Zr2Hf2N3 (P-1) | r2SCAN+D3(BJ)-ATM | density of states within about 0.4 eV of the Fermi energy: 0.358 states/eV per atom
Ti3IrCo2 (P-3m1), (10-10) surface, 3.7 Å film | r²SCAN (remark: doubtful) | workfunction: 3.7 eV
zircon-type LuVO4 (I41/amd), Ir substituting for V, 1 in 6 | HSE06 (remark: doubtful) | calculated widest DOS gap near the Fermi level EF: 2.045 eV; vs measured: LuVO4 (I41/amd): optical gap 3.76 eV (at an unstated temperature, by optical absorption, on a single crystal)
AlCrZrC (P-6m2) | MACE-MPA-0 (machine-learned potential) | E_form: -0.3 eV/atom
Nb2TaO6 (P42/mnm) | PBEsol | elastic stiffness c33: 384.6 GPa | elastic stiffness c44: 95.03 GPa | VRH Poisson's ratio: 0.316
CdZr (P4/nmm) | LDA (remark: doubtful: it includes the strain energy of another functional's geometry) | E_form: -0.1 eV/atom
Ca3InGa (Cmcm), (001) surface, 10.5 Å film | HSE06 | density of states within about 0.2 eV of the Fermi energy: 0.502 states/eV per atom
GaAg2SrS4(1 0 0) (I-42m), 13.5 Å film | HISS | calculated bandgap: 0.0 eV
Ni2RuW2Si4(11-20) (P3m1), 7.8 Å film | HSE06 | density of states within about 0.2 eV of the Fermi energy: 0.249 states/eV per atom
ZnHg2S3(1 0 0) (Cmc21), 18.1 Å film | r²SCAN | calculated bandgap: 1.1 eV
half-Heusler PtTmSb, zirconium dopant on a thulium site, 1 in 8 | PBEsol | cell length a: 6.500 Å | mean distance between the dopant and its 4 nearest neighbours: 2.677 Å | ΔV_atom/V_atom: -0.978 %
HfFe2F8(1 1 0) (I-42m), 10.4 Å film | r²SCAN | calculated bandgap: 0.6 eV
TiWSiC3 (P3m1) | r²SCAN | cell length a: 3.177 Å | unit cell dimension c: 8.300 Å | theoretical density: 6.769 g/cm³ | mean nearest-neighbour (NN) spacing: 1.949 Å | separation of the closest pair of atoms: 1.871 Å
Pd2Pt5Nb (I4/mmm) | r2SCAN-L | density of states within about 0.4 eV of the Fermi energy: 0.884 states/eV per atom
K3WS4 (I-43m), neutral S-on-W antisite, 32-atom cell | r²SCAN | mean radial displacement of the defect's first coordination shell (positive outward): 0.097 Å | greatest distance moved by any host atom: 0.097 Å
AgAlTe2 (I-42d) | mBEEF | calculated widest DOS gap near the Fermi level EF: 1.711 eV | calculated energy gap between occupied and unoccupied states: 1.711 eV; vs measured: band gap 2.27 eV (300 K, room-temperature measurement quoted from Tell et al.)
Pt2Mo (Immm) | LDA | atomic volume: 15 Å³/atom; vs measured: volume 15.06 Å³/atom (diffraction)
ZnCuHf4 (P4/mcc) | HSE06 (remark: doubtful: it includes the strain energy of another functional's geometry) | E_form: 0.0 eV/atom
Ti3Hf3C2N4 (P3m1), tungsten dopant on a hafnium site (site 3 of 3), 1 in 12 | r²SCAN | cell length a: 3.128 Å | unit cell dimension c: 15.26 Å | mean distance between the dopant and its 6 nearest neighbours: 2.210 Å | ΔV_atom/V_atom: -0.665 %
Hf4AlP (I422), (100) surface, 9.8 Å film | HSE06 (remark: doubtful: it includes the strain energy of another functional's geometry) | surface formation energy: 2.5 J/m²
Ni2Co2Ru(0 0 1) (C2/m), 10.6 Å film | r²SCAN | workfunction: 4.3 eV
MoAgLiO4(1 0 0) (I-4), 12.6 Å film | PET-MAD-S 1.6 (machine-learned potential) | surface formation energy: 0.3 J/m²
TaTi4Hf3N8 (R-3m), neutral titanium vacancy (site 2 of 2), 32-atom cell | r²SCAN | mean radial displacement of the defect's first coordination shell (positive outward): 0.083 Å | greatest distance moved by any host atom: 0.102 Å
MgCaSr14 (P4/mmm), neutral hydrogen interstitial defect, 32-atom cell | OFR2 | density of states within about 0.4 eV of the Fermi energy: 1.234 states/eV per atom
Zn4AgCa (F-43m), neutral calcium on the silver site, 24-atom cell, from the pure elements | r²SCAN (remark: doubtful) | E_f: -0.5 eV
Sr2SbBr(1 0 1) (I41/amd), 11.6 Å film | r²SCAN | electron affinity (EA): 1.4 eV
Ga2Au3Ba (P6/mmm) | r²SCAN | cell length a: 6.221 Å | unit cell dimension c: 3.901 Å
HgPd (P213) | PBEsol | atomic volume: 18 Å³/atom; vs measured: HgPd (P4/mmm): volume 16.91 Å³/atom (diffraction)
Al2AuSc3 (P4/mmm) | r2SCAN+SOC | atomic volume: 19 Å³/atom
RbTlIn2I4 (P2/m), Cd substituting for Tl, 1 in 4 | r²SCAN | cell length a: 8.655 Å | b-axis lattice constant: 4.999 Å | unit cell dimension c: 8.669 Å | mean distance between the dopant and its 6 nearest neighbours: 3.383 Å | ΔV_atom/V_atom: -1.570 %
Cu3Pt(1 0 0) (I4/mmm), 9.3 Å film | PBEsol (remark: doubtful) | density of states within about 0.2 eV of the Fermi energy: 0.306 states/eV per atom
Ag3RbSe2 (P-3m1) | PBEsol | average high-frequency dielectric constant: 5.629 | orientationally averaged refractive index in the long-wavelength limit: 2.373